AlSiP [P3m1]
functional: r2SCAN+rVV10
K0: 92 GPa

Rh2O3(II)-type Fe2O3 [Pbcn], gap: HSE06, wavelength: 193, thickness: 500
functional: r2SCAN+U with independent particles and HSE06's gap
polarization anisotropy of the absorption onset: 0.11 eV
optical absorption coefficient α at 193 nm: 107.50 per μm
photovoltaic efficiency limit for an absorber thickness of 500 nm: 2.8 %
independent-particle electronic dielectric constant: 5.86
Abbe's number: 10.3
lab value: Fe2O3 (R-3c): electronic permittivity 6.7 (single crystal, along c, infrared reflectivity)

cadmium telluride CdTe₂ [P4̄2₁m], temperature: 300
functional: Boltzmann equation in PET-MAD, on a structure that the potential relaxed and DFT didn't
ratio of coherences' conductivity κC to total lattice thermal conductivity at 300 K (Boltzmann equation, machine-learned force field): 3.83 %
4ph share of the total scattering rate of heat-carrying phonons at 300 K (phonon BTE with an ML potential): 18.0 %
phonon mean free path at 50% cumulative lattice thermal conductivity at 300 K (BTE, machine-learning potential): 25.9 nm
κph(300 K) along a from Boltzmann transport with a machine-learned force field: 1.22 W/m-K
lattice thermal conductivity along the b axis at 300 K from the Boltzmann transport equation with a machine-learning potential: 1.22 W/m-K
κph ∥ c (300 K, BTE, ML potential): 0.56 W/m-K

silver copper oxide AgCuO₂ [C2/m]
functional: HSE06
heat of formation: -0.27 eV/atom

LiIn4P3TeS [Imm2]
functional: r2SCAN+rVV10
shear modulus μ: 23 GPa
modulus of elasticity in tension: 61 GPa

K₂CaSiS₄ [Pc]
functional: HSE06
total magnetic moment per atom: 0.00 μB per atom

(PH₄)Cl·3HF [R3]
functional: r2SCAN+rVV10
heat of formation: -0.93 eV/atom

LiMg₂Be₈AlN₈ [C2/m]
functional: HSE06
volume: 7.2 Å^3/atom

perovskite SrHfS3 [Pnma]
functional: r2SCAN+rVV10
shear modulus μ: 44 GPa
modulus of elasticity in tension: 111 GPa

magnesium zirconium nitride Mg₂ZrN₂ [P3̄m1]
functional: r2SCAN+rVV10
total magnetic moment per atom: 0.00 μB per atom

Na2N [Immm]
functional: rev-vdW-DF2
volume: 24.4 Å^3/atom

pyrite-type RuTe₂, temperature: 600, bands: hse06, carriers: holes, doping: 21
functional: strained cells' stresses (r2SCAN)
longitudinal modulus used as AMSET input: 234 GPa

strontium vanadium oxide SrV₂O₄ [C222₁]
functional: r2SCAN+U
maximum local moment m_max: 1.48 Bohr magnetons
saturation magnetisation μ_0M_s: 0.00 T
energetic preference for ferromagnetism over the lowest-lying alternative ordering: -41 meV per magnetic atom

potassium zinc oxide K₄ZnO₃ [Cc]
functional: r2SCAN
optical dielectric constant calculated with r2SCAN: 2.90

(001) FeB-type ZrGe surface
functional: r2SCAN
work function Φ: 3.77 eV

scandium molybdenum nitride ScMoN₂ [P6₃/mmc]
functional: r2SCAN
heat of formation: -1.24 eV/atom